{"formula": "SiO2", "sg": "P1", "case": "+1% uniaxial strain along [100]", "measured": "SiO2 (amorphous): electron mass 0.5 m_e (film, tunnelling effective mass, thermally grown thin oxide, Fowler-Nordheim tunnelling)", "xc": "r²SCAN", "m_e* [m₀]": 0.58}
{"formula": "Sc4N2Te3", "sg": "Pnma", "case": "uniaxially strained by -3% along [100]", "xc": "PBEsol", "mean atomic volume [A^3/atom]": 21.6}
{"formula": "ordered In0.25Ga0.75Sb0.5As0.5", "sg": "P3m1", "case": "uniaxially strained by +2.4% along [1-100]", "xc": "r²SCAN", "mean atomic volume [A^3/atom]": 27.7}
{"formula": "CHCl3", "sg": "P63", "case": "at 8 GPa", "xc": "rVV10", "mean atomic volume [A^3/atom]": 15.0}
{"formula": "Pt2Pd3RuSi3", "sg": "Amm2", "xc": "WC", "average DOS within approximately ±0.2 eV of the Fermi level [states/eV per atom]": 0.516}
{"formula": "InGa3N4", "sg": "R3m", "measured": "In0.25Ga0.75N (alloy, wurtzite, P63mc): band gap 2.71 eV (film, spectroscopic ellipsometry)", "xc": "HSE06", "calculated band gap E_g [eV]": 1.71}
{"formula": "SnZn2As3", "sg": "Cm", "xc": "MACE-MPA-0 (machine-learned potential)", "G_H [GPa]": 21.35, "modulus of elasticity (Hill average) [GPa]": 56.51, "ν_VRH": 0.323, "longitudinal wave velocity of the polycrystalline aggregate [km/s]": 3.982, "isotropic aggregate V_S [km/s]": 2.035, "Debye temperature derived from elastic moduli [K]": 230.7}
{"formula": "Ba4SiGe3", "sg": "Cm", "xc": "PBEsol", "mean atomic volume [A^3/atom]": 31.2}